First-principles data

compound	symmetry	system	measured	method	remark	result
2H-SiC	-	+1% uniaxial strain along [11-20]	unstrained SiC (cubic, F-43m): smallest direct gap 6.0 eV (300 K)	SOGGA11-X	-	calculated min. direct gap 6.934 eV
AlSc3GaN5	R3m	-	-	DFT-HSE06	-	calculated min. direct gap 2.352 eV
CsRbCd2P2	P4mm	on the lattice of CsRbCd2As2	-	GW (G₀W₀@PBEsol)	-	calculated min. direct gap 0.924 eV
SbInSe2	Cm	-	-	DFT-HSE06	-	calculated min. direct gap 0.723 eV; hole effective mass (harmonic mean over directions) 0.280 m_0
hexagonal GeSb$_4$Te$_7$	P-3m1	+1.6% uniaxial strain along [1-100]	-	HISS	-	calculated min. direct gap 0.526 eV
Pb$_7$Se$_4$Te$_3$	R3m	-	-	HISS	-	calculated min. direct gap 1.002 eV
Sc$_2$S$_2$O$_6$ClF	Pm	-	-	DFT (LDA)	-	calculated min. direct gap 3.754 eV
Ba3As2P4N8O6	P-1	-2.4% uniaxial strain along [001]	-	r2SCANh	-	calculated min. direct gap 5.267 eV; energy difference ΔE with respect to the unstrained lattice 4.163 meV per atom; σ (uniaxial, tension positive) -4.059 GPa
RbNaS	P4/nmm	+0.5% uniaxial strain along [001]	-	DFT-PBEsol	-	calculated min. direct gap 2.416 eV
Al$_5$P$_4$Sb	R3m	+1% biaxial strain in the (0001) plane, other dimensions held	-	MGGAC	-	calculated min. direct gap 1.724 eV
Cs$_2$Bi$_2$O$_5$	P1	-1.5% uniaxial strain along [100]	-	DFT-HSE06	-	calculated min. direct gap 2.453 eV
BaBi$_2$S$_4$	R-3m	-	-	DFT (LDA)	-	calculated min. direct gap 0.703 eV
MgGeN$_2$	R-3m	-2% biaxial strain in the (10-10) plane	MgGeN2 (Pna21): band gap 4.28 eV (film, optical transmittance)	DFT-HSE06	-	calculated min. direct gap 4.510 eV
In$_4$AlP$_3$Sb$_2$	Imm2	-	-	B3PW91	-	calculated min. direct gap 1.037 eV
SnPtSe$_4$	Imma	-	-	evGW0@r2SCAN	-	calculated min. direct gap 1.095 eV
Sc3In3GaN7	R3m	-1% biaxial strain in the (0001) plane	-	DFT (LDA)	-	calculated min. direct gap 0.716 eV
LaHfNbO$_6$	P-31c	+1% biaxial strain in the (0001) plane	-	r2SCAN+D3(BJ)-ATM	-	calculated min. direct gap 4.262 eV
Zr$_3$S$_2$Se$_4$	R3	+2% uniaxial strain along [0001]	-	DD-RSH-CAM	-	calculated min. direct gap 1.928 eV
In$_3$Ga$_2$AlP$_6$	P-4m2	-	-	DFT-HSE06	-	calculated min. direct gap 2.052 eV
HgF	I4/mmm	at 8 GPa	-	revM06	-	calculated min. direct gap 5.265 eV
pyrochlore Lu$_2$Ti$_2$O$_7$	-	at 4.5 GPa	-	HSEsol	-	calculated min. direct gap 4.311 eV
ScAlN$_2$	P4/mmm	+3.6% biaxial strain in the (001) plane, other dimensions held	-	DFT-HSE06	-	calculated min. direct gap 1.925 eV
Ba$_2$SiO$_4$	Fddd	on the lattice of Sr2SiO4	-	TASK	-	calculated min. direct gap 6.424 eV
rock salt PbSe	-	+0.5% biaxial strain in the (110) plane	unstrained PbSe (rocksalt, Fm-3m): smallest direct gap 0.29 eV (300 K)	DD-r2SCANH+SOC	doubtful: the gap is so narrow that the bands may be crossed or inverted	calculated min. direct gap 0.181 eV
NaTlZnS$_2$	C2/m	on the lattice of NaTlCdS2	-	r2SCAN+SOC	-	calculated min. direct gap 1.702 eV
In2TeS4	C2/m	-0.75% biaxial strain in the (001) plane	-	LMBJ	-	calculated min. direct gap 1.766 eV
Sc3Y2N5	Immm	-	-	HSEsol	-	calculated min. direct gap 1.413 eV
Bi$_2$WO$_6$	Aea2	at 2 GPa	-	TASK	-	calculated min. direct gap 2.721 eV
BaTiO$_3$	Amm2	+0.75% shear strain between [001] and [010]	unstrained BaTiO3 (P4mm): smallest direct gap 3.05 eV (298 K, optical absorption)	DFT-HSE06	-	calculated min. direct gap 4.181 eV
InAlSb$_2$	P-4m2	+1.6% biaxial strain in the (001) plane, other dimensions held	-	DFT-PBEsol	-	calculated min. direct gap 0.272 eV
BiSbIn2O6	Pmn21	-	-	SCAN+rVV10	-	calculated min. direct gap 2.419 eV
ZnBi$_2$F$_8$	C2/m	-	-	evGW0@PBEsol	-	calculated min. direct gap 7.586 eV